With PBEsol, we obtain for Ca2ZnCdP2 (No. 10) (periodic 2/2 multilayer) a ΔHf of -0.73 eV atom⁻¹.
With HSE06, we obtain for AuCuCoSn (No. 47) a cell volume per atom of 14.8 A^3/atom.
With r²SCAN, we obtain for wurtzite gallium nitride (No. 186) a cell volume per atom of 11.4 A^3/atom. Experimentally, it has a volume of 11.52 Å³/atom (diffraction).
Calculations on Mn4Fe2Pb3Ge3 (No. 51) (periodic 2/2 multilayer) with PBEsol yield a density of states N(E) averaged over approximately EF ± 0.4 eV of 0.623 states/eV per atom, a near-EF spin polarization of -19.04 % and a maximum spin magnetic moment on a single atom of 2.270 μ_B.
Calculations on ordered Sn0.5Ge0.5S2 (No. 82) (periodic 1/1 multilayer) with MACE-MPA-0 (machine-learned potential) yield a ΔHf of -0.33 eV atom⁻¹.
With SCAN, we obtain for PdSn4 (No. 68) a density of states N(E) averaged over approximately EF ± 0.4 eV of 0.362 states/eV per atom.
Calculations on RbZnAs (P63/mmc) with HSE06 yield a cell volume per atom of 29.0 A^3/atom.
With SevenNet-0 (machine-learned potential), we obtain for WNi2 (No. 63) a cell volume per atom of 12.5 A^3/atom.
Calculations on Hf2Al (No. 63) with r²SCAN yield a cell volume per atom of 19.9 A^3/atom.
With r²SCAN, we obtain for Ru6Co4CuNi (No. 156) (periodic 2/2 multilayer) a density of states N(E) averaged over approximately EF ± 0.4 eV of 0.823 states/eV per atom, a near-EF spin polarization of -30.60 % and a maximum spin magnetic moment on a single atom of 1.947 μ_B.
Calculations on rutile titanium dioxide (No. 136) with HSE06 yield a computed band gap Eg of 3.42 eV. As measured, it has a band gap of 3.05 eV (rutile, 298 K).
With PBEsol, we obtain for Gd2VAsO8 (No. 51) (periodic 2/2 multilayer) a cell volume per atom of 13.5 A^3/atom.